| Compound | Symmetry | measured | Theory | Mean atomic volume [Å³ per atom] |
|---|---|---|---|---|
| AuAgTe4 | #13 | volume 27.81 Å³/atom (diffraction) | r²SCAN+rVV10 | 28.4 |
| m-lanthanum orthovanadate | - | volume 13.90 Å³/atom (293 K, diffraction) | PBE+U | 14.2 |
| Cs4GeP4Se12 | #29 | volume 32.01 Å³/atom (293 K, diffraction) | r²SCAN+D3 | 32.0 |
| C54 titanium disilicide | - | volume 14.14 Å³/atom (diffraction) | RPBE | 14.4 |